Simulation summary

rock-salt silver fluoride (uniaxial strain ε = -1.2% along [001]) was studied in PET-MAD-S 1.6 (machine-learned potential), where its volume per atom equals 15 Å³ per atom. In experiments on unstrained AgF (Fm-3m), the volume is 14.89 Å³/atom (diffraction).
Mo4Re (C2/m) (biaxially strained by -0.5% in the (001) plane) was studied in LAK, where its density of electronic states g(E) within roughly 0.2 eV on either side of the Fermi level equals 0.709 states/eV per atom.
Within PET-OMAD-S (machine-learned potential), Sc2AlIn3N6 (C2/m) (+1.12% shear strain between [100] and [010]) is found to have an energy difference ΔE with respect to the unstrained lattice of 0.551 meV atom⁻¹ and a tangential stress of 1.376 GPa.
Zn7S4Se3 (R3m) (R3m site ordering, fraction of unlike pairs = 29%) was studied in Stillinger-Weber (force field), where its energy relative to the R3m ordering with 14% unlike pairs equals 1.190 meV atom⁻¹.
Within PBE+D3(BJ), AgInBi (Imm2) (uniaxial strain ε = +2% along [010]) is found to have a volume per atom of 24 Å³ per atom.
SiGe3 (P-4m2) was studied in LDA, where its volume per atom equals 22 Å³ per atom.
Within PET-OMat-S (machine-learned potential), HfNb2WN2 (P4mm) is found to have a bulk elastic modulus of 226 GPa.
Cd5S4Se (I-4m2) was studied in PBEsol, where its volume per atom equals 25 Å³ per atom.